First-principles data

wolframite-type NiMoO4
functional: DFT (PBEsol)
remark: not the ground state
largest spin moment on one atom: 1.476 μB
measured: NiMoO4 (C2/m): ordered moment 1.62 μB (for Ni, 1.5 K, neutron powder diffraction)

MoInO4 (#109)
functional: HSE06 hybrid DFT
largest spin moment on one atom: 0.888 μB

NiWO4 (#14), (001) surface plane, 10.0 Å film
functional: r2SCAN meta-GGA
largest spin moment on one atom: 1.662 μB

V2Ni9Ga (#123)
functional: GAM
remark: doubtful
largest spin moment on one atom: 0.370 μB

Zr3VO (#63)
functional: HSE06 hybrid DFT
largest spin moment on one atom: 2.275 μB

Rb2ReCl6 (Fm-3m), (111) surface, 5.7 Å film
functional: HSEsol
remark: not the ground state
largest spin moment on one atom: 2.108 μB

beta-RbCrCl3 (#12), (100) surface plane, 6.0 Å film
functional: AM05
remark: not the ground state
largest spin moment on one atom: 3.844 μB

Ca2FeSbO6 (#14)
functional: DFT (PBEsol)
remark: not the ground state
largest spin moment on one atom: 3.892 μB

UWB4 (Cmmm)
functional: DFT-LDA
remark: doubtful
largest spin moment on one atom: 0.000 μB

MnTe2S6 (C2/m), sheet, 1 layer
functional: r2SCAN+rVV10
largest spin moment on one atom: 3.028 μB

K2NiO2, film, in (110) orientation,, about 11 Å thick
functional: DFT (PBEsol)
largest spin moment on one atom: 1.219 μB

Cs2KNiF6 (#225), (110) surface plane, 6.3 Å film
functional: DFT (PBEsol)
largest spin moment on one atom: 0.768 μB

Ba3ZrFe2O9 (#164)
functional: HSE06 hybrid DFT
largest spin moment on one atom: 3.717 μB

WOI3 (P42/mnm), neutral Cu interstitial, 40-atom cell
functional: r2SCAN meta-GGA
largest spin moment on one atom: 0.601 μB

Mn2CoO6 (#12)
functional: r2SCAN meta-GGA
remark: not the ground state
largest spin moment on one atom: 2.689 μB

β-BiFeO3, (100) surface plane, 11.1 Å film
functional: r2SCAN+rVV10
remark: not the ground state; doubtful: the result may have an error that comes from the set-up or the analysis
largest spin moment on one atom: 4.056 μB